When a sheet of C (+1.5% uniaxial strain along a shortest lattice vector) is calculated with LCBOP (force field) (remark: without LO-TO splitting), the highest phonon wavenumber at q = 0 (without LO–TO splitting) is 1522 cm^-1.
When NiGe [Pm-3m] is calculated with PBE+rVV10L (remark: without LO-TO splitting), the highest phonon wavenumber at q = 0 (without LO–TO splitting) is 143 cm^-1.
We ran vdW-DF-C09 on hexagonal cobalt selenide CoSe [P6$_3$/mmc] (at 8 GPa) (remark: without LO-TO splitting) and found that its highest phonon wavenumber at q = 0 (without LO–TO splitting) is 254 cm^-1.
When WO3 [P4/nmm] is calculated with PBE (remark: without LO-TO splitting), the highest phonon wavenumber at q = 0 (without LO–TO splitting) is 1011 cm^-1.
When CsCl-type CsH [Pm-3m] (+2.25% shear strain between [110] and [001]) is calculated with PBE (remark: without LO-TO splitting), the highest phonon wavenumber at q = 0 (without LO–TO splitting) is 312 cm^-1.
When CsI [Fm-3m] (-1.5% biaxial strain in the (001) plane) is calculated with LAK (remark: without LO-TO splitting), the highest phonon wavenumber at q = 0 (without LO–TO splitting) is 78 cm^-1. Experimentally, unstrained CsI (Pm-3m) has a highest zone-centre phonon of 63.71 cm⁻¹ (measured phonon dispersion).
When orthorhombic scandium tantalum oxide ScTaO$_4$ [Pnc2] (-1.6% uniaxial strain along [001]) is calculated with PBEsol (remark: without LO-TO splitting), the highest phonon wavenumber at q = 0 (without LO–TO splitting) is 845 cm^-1.
We ran optB88-vdW on a sheet of GeSb$_2$SeTe$_3$ (+1% biaxial strain in its plane) (remark: without LO-TO splitting) and found that its highest phonon wavenumber at q = 0 (without LO–TO splitting) is 170 cm^-1.
We ran MACE-MPA-0 (machine-learned potential) on monoclinic magnesium zinc cadmium selenide MgZn$_4$CdSe$_6$ [C2] (remark: without LO-TO splitting) and found that its highest phonon wavenumber at q = 0 (without LO–TO splitting) is 271 cm^-1.
When trigonal Hf$_4$Al$_2$CN [P-3m1] is calculated with PET-OMat-S (machine-learned potential) (remark: without LO-TO splitting), the highest phonon wavenumber at q = 0 (without LO–TO splitting) is 614 cm^-1.
We ran PET-OMAD-S (machine-learned potential) on orthorhombic CuGaSTe [I2$_1$2$_1$2$_1$] (remark: without LO-TO splitting) and found that its highest phonon wavenumber at q = 0 (without LO–TO splitting) is 295 cm^-1.
We ran PBE on rhombohedral CsGeCl$_3$ [R3m] (-0.75% uniaxial strain along [1-100]) (remark: without LO-TO splitting) and found that its highest phonon wavenumber at q = 0 (without LO–TO splitting) is 226 cm^-1. As measured, unstrained CsGeCl3 (R3m) has a highest zone-centre phonon of 237 cm⁻¹ (powder, unpolarised Raman).